We ran SevenNet-0+D3(BJ) (machine-learned potential) on B2NP (Cm, #8) (+2.4% uniaxial strain along [001]) and found that its atomic volume is 9.3 A^3/atom.

We ran PET-OMat-S (machine-learned potential) on intermetallic Au4InAgSn6 (P3m1, #156) and found that its elastic modulus C44 is 14.24 GPa, its Voigt-Reuss-Hill Poisson ratio ν_VRH is 0.417, its longitudinal sound velocity vl (polycrystalline) is 2.740 km s⁻¹, its vt (polycrystal) is 1.035 km s⁻¹ and its θD^el is 119.8 K.

When In2GaN2Sb (Imm2) is calculated with r2SCAN meta-GGA, the heat of formation is -0.03 eV atom⁻¹.

We ran PET-OMat-S (machine-learned potential) on Ti6BSn2 (P-62m, #189) and found that its G_Hill is 67.09 GPa, its Hill-averaged Young's modulus is 168.6 GPa, its elastic modulus C11 is 201.7 GPa, its elastic modulus C12 is 71.96 GPa, its elastic modulus C13 is 81.14 GPa and its elastic modulus C33 is 168.2 GPa.

We ran PBE+D3(BJ) on SbNbBi2I2 (P-6m2, #187) and found that its atomic volume is 28.4 A^3/atom.

We ran GFN1-xTB (tight binding) on ZrMoS4 (zirconium molybdenum sulfide) (P-6m2, #187) (+1.6% uniaxial strain along [0001], other dimensions held) (remark: doubtful: it relaxed to a cell whose proportions differ from the given one's by over 8%) and found that its strain energy is 1.006 meV/atom and its longitudinal stress in uniaxial tension (+) or compression (−) is 1.053 GPa.

We ran PBE+U on NiV2O6 (P-1) and found that its cell length a is 4.869 Å, its b-axis lattice constant is 7.264 Å and its c-axis lattice parameter is 8.959 Å. In the lab, it shows a = 4.791, b = 7.13, c = 8.825 Å (powder X-ray diffraction, on the paper's own axes).

We ran DFT (PBE) on MgZn3O4 (Pm) and found that its atomic volume is 12.3 A^3/atom.

We ran DFT (PBE) on CSiO4 (P-3m1, #164) and found that its density ρ is 2.061 g/cm3, its avg. NN distance rNN is 1.464 Å, its cell length a is 4.899 Å, its c-axis lattice parameter is 8.072 Å and its average distance from the C site to its 4 nearest neighbors is 1.444 Å.

We ran DFT (PBE) on Lu3NiGa5 (P-62m) (+0.5% uniaxial strain along [0001]) and found that its mean ε_trans is -0.116 %.

We ran DFT-LDA on YAlO3 (yttrium monoaluminate) (Imma, #74) and found that its average electron effective mass is 0.78 m_e.

When CSi13 (R3, #146) is calculated with SCAN, the heat of formation is 0.05 eV atom⁻¹.

We ran DFT (PBE) on GeSiN2O (Cc, #9) (+3% biaxial strain in the (001) plane, other dimensions held) (remark: doubtful) and found that its strain energy is 19.49 meV/atom.

We ran r2SCAN meta-GGA on Ta2VC3 (tantalum vanadium carbide) (Immm, #71) and found that its electronic density of states near the Fermi level (within about 0.2 eV) is 0.422 states/eV per atom.

When LuTiAl2O6 (lutetium titanium aluminum oxide) (P4/mmm, #123) (at 2.5 GPa) is calculated with SCAN, the electronic density of states near the Fermi level (within about 0.2 eV) is 0.234 states/eV per atom, the spin polarization around the Fermi energy is 100 % and the max. atomic spin moment ms is 1.021 Bohr magnetons.

When SnSi3 (P-4m2) (+1% biaxial strain in the (110) plane) is calculated with GFN1-xTB (tight binding), the atomic volume is 24.3 A^3/atom.

When CaCdF4 (calcium cadmium fluoride) (P4/mmm, #123) (+1.6% biaxial strain in the (100) plane) is calculated with DFT (PBE), the computed smallest direct gap is 4.173 eV.

When Mg2VO4 (magnesium vanadium oxide) (Fd-3m, #227) (+1.2% shear strain between [001] and [110]) is calculated with DFT-LDA, the avg. NN distance rNN is 1.871 Å, the minimum first-shell coordination distance d_min of V is 1.798 Å and the d_max from V to its first coordination shell is 1.802 Å.

When MnCO3 (manganous carbonate) (R-3c, #167) (on the lattice of ZnCO3) is calculated with DFT (PBEsol), the magnetization M is 1.00 μ_B/atom.

When SnGeSi4 (P3m1) (-0.75% uniaxial strain along [1-100]) is calculated with DFT (PBE), the atomic volume is 23.2 A^3/atom.

When NbS2Cl2 (C2/m, #12) (-3.6% uniaxial strain along [001]) is calculated with MACE-MPA-0+D3(BJ) (machine-learned potential), the strain energy is 4.353 meV/atom and the longitudinal stress in uniaxial tension (+) or compression (−) is -1.933 GPa.

When Ga4PAs3 (R3m) (+0.5% biaxial strain in the (0001) plane) is calculated with DFT (PBE), the cell length a is 4.041 Å, the c-axis lattice parameter is 39.32 Å, the density ρ is 4.789 g/cm3, the avg. NN distance rNN is 2.453 Å, the minimum first-shell coordination distance d_min of Ga is 2.389 Å and the d_max from Ga to its first coordination shell is 2.490 Å.

We ran r2SCAN+D4 on AuIn5Se8 (gold indium selenide) (F-43m, #216) (remark: doubtful: it includes the strain energy of another functional's geometry) and found that its heat of formation is -0.60 eV atom⁻¹.

We ran DFT (PBEsol) on alpha-GeTe (R3m) (-2.4% biaxial strain in the (0001) plane, other dimensions held) and found that its avg. NN distance rNN is 2.801 Å, its minimum first-shell coordination distance d_min of Ge is 2.801 Å and its d_max from Ge to its first coordination shell is 3.055 Å.